Computed values

DD-r2SCANH run on LiSi5BO12 (space group Cc) finished: calculated band gap = 10.26 eV
HSE06 run on thallium fluoride (space group Pbcm) finished: calculated band gap = 3.71 eV
HSE06 run on hexagonal Y2O2S (space group P-3m1) finished: calculated band gap = 4.11 eV [expt.: band gap 4.7 eV]
r2SCAN run on Rb2Zn3S4 (space group Ibam) finished: calculated band gap = 3.29 eV
r2SCAN+rVV10 run on ZrTeSe (space group F-43m) finished: calculated band gap = 0.00 eV
r2SCAN+U run on PbMn2O6 (space group P-31m) finished: calculated band gap = 1.18 eV
HSE06+D3 run on Tl12Sb4Te3S9 (space group R3) finished: calculated band gap = 0.76 eV
r2SCAN run on K8OBr6 (space group Fm-3m) finished: calculated band gap = 2.38 eV
r2SCAN+rVV10 run on ilmenite-type TlSbO3 (space group R-3) finished: calculated band gap = 2.75 eV
r2SCAN run on diaspore (AlO(OH)) (space group Pnma) finished: calculated band gap = 6.58 eV
r2SCAN+rVV10 run on CuHgCl3 (space group P21/m) finished: calculated band gap = 0.91 eV
r2SCAN run on KIr2BeB (space group I4mm) finished: calculated band gap = 0.00 eV
r2SCAN run on Zr5Te4 (space group I4/m) finished: calculated band gap = 0.00 eV
r2SCAN run on La2Pd2Cd (space group P4/mbm) finished: calculated band gap = 0.00 eV
DD-r2SCANH with spin-orbit coupling run on LiTlO2 (space group R-3m) finished: calculated band gap = 2.73 eV
r2SCAN+rVV10 run on HfS3 (space group P21/m) finished: calculated band gap = 1.42 eV [expt.: optical gap 1.95 eV (ZrSe3 type, diffuse reflectance spectroscopy)]
GW (G0W0@r2SCAN) run on Al3BAs4O16 (space group I-4) finished: calculated band gap = 8.36 eV
r2SCAN+D4 run on Pt2TeSeS2 (space group Pmc21) finished: calculated band gap = 0.15 eV
HSE06 run on KAu(IO3)4 (space group C2) finished: calculated band gap = 3.74 eV
r2SCAN run on DyMnSi (space group Pnma), without spin polarization (remark: 4f levels left out) finished: calculated band gap = 0.00 eV
DD-r2SCANH run on scandium oxyhydroxide (space group Cmc21) finished: calculated band gap = 7.79 eV
PBE run on L12 Cu3Au (space group Pm-3m) finished: calculated band gap = 0.00 eV [expt.: band gap 0 eV (a metal, no gap)]
HSE06 run on NbOCl2F (space group P-1) finished: calculated band gap = 3.08 eV
r2SCAN+rVV10 run on Ca3Be4Zn2As6 (space group C2/m) finished: calculated band gap = 0.89 eV
r2SCAN run on monoclinic Rb2KYF6 finished: calculated band gap = 7.34 eV
r2SCAN run on CuNbMoS4 (space group Pm) finished: calculated band gap = 0.27 eV
HSE06 run on In2O2(CO3) (space group Cm) finished: calculated band gap = 2.76 eV
r2SCAN run on Be3(BO3)2 (space group I-43m) finished: calculated band gap = 6.23 eV
r2SCAN run on TaNbC2 (space group P4/mmm) finished: calculated band gap = 0.00 eV
HSE06 run on cuprite cuprous oxide finished: calculated band gap = 2.06 eV [expt.: band gap 2.0 eV (bulk)]
an optimally tuned hybrid with spin-orbit coupling run on beta-zinc tetraborate finished: calculated band gap = 9.52 eV
HSE06 run on delafossite copper scandium oxide (space group R-3m) finished: calculated band gap = 3.63 eV [expt.: optical gap 3.88 eV (3-layer polytype, powder, UV-vis absorption spectra)]